rock-salt TaC; r²SCAN; DOS within ~0.2 eV of EF 0.301 states/eV per atom; Fermi velocity averaged over the Fermi surface 9.940 10⁵ m/s; Voigt–Reuss–Hill shear modulus 231.5 GPa; Hill-averaged Young's modulus 566.4 GPa; second-order elastic constant C11 745.5 GPa; second-order elastic constant C12 138.8 GPa; vs measured: shear modulus 216 GPa (room-temperature experiment of Brown et al. 1966), Young's modulus 537 GPa (face-centered cubic), C11 595 GPa (B1, single crystal, ultrasonics), C12 150 GPa (B1, single crystal, neutron data)
Sr4SeTe3 in Cmmm, no. 65, under uniaxial strain of -2.4% in the [100] direction; HSE (remark: doubtful); me* 0.34 mₑ
Ba2Pd4AuBi3 in P-4m2, no. 115, cell parameters taken from Ba2Pd4AuSb3; HSE; calculated Eg 0.00 eV
MnB4 in Immm, no. 71, under biaxial strain of +1.5% in the (001) plane, other dimensions fixed; r²SCAN; DOS within ~0.2 eV of EF 0.099 states/eV per atom; degree of spin polarisation around EF -23.02 %; maximum site-projected spin moment 0.727 μB
PbZn2SeTe2 in P3m1, no. 156; HSE; calculated smallest valence-to-conduction band gap at the same k-point 1.646 eV
TaRuCu3Pt in Cm, Cm order with 42% unlike pairs; r²SCAN; volume 13.4 Å^3/atom
InYAl2N4 in P3m1, no. 156; GW (G₀W₀@HSE06); calculated smallest valence-to-conduction band gap at the same k-point 2.687 eV
K2NiF4-type Ba2ZrO4, under uniaxial strain of +2% in the [001] direction; PET-MAD-S 1.6 (machine-learned potential); volume 17.1 Å^3/atom; vs measured: unstrained Ba2ZrO4 (I4/mmm): volume 17.16 Å³/atom (diffraction)
Ag3In in I4/mmm, +0.8% uniaxial strain along [001]; mBEEF; DOS within ~0.2 eV of EF 0.285 states/eV per atom; Fermi velocity averaged over the Fermi surface 13.05 10⁵ m/s; strain energy per atom 0.148 meV/atom; uniaxial stress (+ tensile, − compressive) 0.275 GPa
Rh, under uniaxial strain of -1% in the [110] direction; LDA (VWN); DOS within ~0.2 eV of EF 1.313 states/eV per atom; Fermi velocity averaged over the Fermi surface 6.098 10⁵ m/s
Sc4AsSe3 in I4/mmm, no. 139; r²SCAN; formation energy -1.81 eV atom⁻¹
Bi2Sb2Te3 in R-3m, no. 166; r²SCAN+rVV10; lattice parameter a 4.376 Å; unit-cell parameter c 42.22 Å; ρ 7.429 g/cm3; mean NN distance 3.049 Å